First-principles data

## AlMnLiAs₂ (space group P-4m2)
r2SCAN results
computed E_g (direct): 1.84 eV

## RbF₃ (space group R-3m)
HSE06 results
computed E_g (direct): 4.67 eV
D_calc: 2.37 g/cm³
E_hull (compound itself excluded from the hull): 80 meV atom⁻¹

## NaBe₂BO₃F₂ (space group C2)
HSE06 results
computed E_g (direct): 7.32 eV
D_calc: 2.24 g/cm³
E_hull (compound itself excluded from the hull): 20 meV atom⁻¹

## rocksalt CaS (space group Fm-3m)
r2SCAN results
computed E_g (direct): 3.63 eV
measured: smallest direct gap 5.34 eV

## brownmillerite AlMnSr₂O₅
r2SCAN results
computed E_g (direct): 1.31 eV

## ZnP₂O₆ (space group C2/c)
PBE0 results
computed E_g (direct): 7.61 eV
D_calc: 3.42 g/cm³
E_hull (compound itself excluded from the hull): 10 meV atom⁻¹
measured: ZnP2O6 (amorphous): density 2.88 g/cm³ (melt-quenched glass)

## RbLiS (space group P4/nmm)
r2SCAN+rVV10 results
computed E_g (direct): 3.52 eV

## Sc2BrCl2 (space group C2/m)
HSEsol results
computed E_g (direct): 1.21 eV
D_calc: 3.35 g/cm³
E_hull (compound itself excluded from the hull): 25 meV atom⁻¹

## V₂CrO₆ (space group P4₂nm)
r2SCAN+U results
computed E_g (direct): 0.35 eV

## beta-RuP₄
HSE06 results
computed E_g (direct): 2.13 eV
measured: band gap 0.64 eV (h, triclinic, powder, 400 to 550 K, thermal gap, twice the resistivity activation energy, resistivity vs temperature)

## TaTlF₆ (space group R-3)
HSE06 results
computed E_g (direct): 6.99 eV
D_calc: 5.64 g/cm³
E_hull (compound itself excluded from the hull): 9 meV atom⁻¹

## AlGeSe (space group R-3m)
HSE06 results
computed E_g (direct): 1.45 eV

## Be₂RaSeBr₄ (space group P-42₁m)
HSE06 results
computed E_g (direct): 3.95 eV

## AlNaPoTe (space group I2₁2₁2₁)
HSEsol results
computed E_g (direct): 2.35 eV
D_calc: 4.69 g/cm³
E_hull (compound itself excluded from the hull): 26 meV atom⁻¹

## Bi₄Pd₃Zr₃ (space group I-43d)
HSE06 results
computed E_g (direct): 1.02 eV

## PF₅ (space group P6₃/mmc)
HSE06 results
computed E_g (direct): 10.08 eV